CO₂ (C2)
functional: PBEsol
volume: 9.2 Å³ per atom
measured: CO2 (Pa-3): volume = 14.82 Å³/atom (150 K, diffraction)

YAlN2 (P-6m2)
functional: r2SCAN
computed band gap: 0.84 eV

rock-salt AgBr (Fm-3m), +0.5% biaxial strain in the (111) plane
functional: PBEsol
computed smallest direct gap: 2.517 eV
measured: unstrained AgBr (phase not stated): smallest direct gap = 4.44 eV (4.2 K, exciton peak plus binding energy, optical absorption)

dyscrasite (Ag₃Sb) (Pmm2), +1% biaxial strain in the (001) plane
functional: r2SCAN
longest distance from Sb to its first shell of neighbours: 3.268 Å
strain normal to the (001) plane: -1.369 %

GeSiCSn (R3m), -1% biaxial strain in the (0001) plane
functional: PBE
strain normal to the (0001) plane: 0.327 %

TiNbGe₄ (Amm2)
functional: PBEsol+SOC
remark: doubtful: it includes the strain energy of another functional's geometry
formation energy: -0.38 eV per atom

Rb2Mg2SbBi (P4mm), on the lattice of K2Mg2SbBi
functional: HSE06@PBE
computed smallest direct gap: 1.551 eV

LaMnC₂ (P4₁)
functional: PBE
lattice constant a: 3.928 Å
lattice constant c: 14.84 Å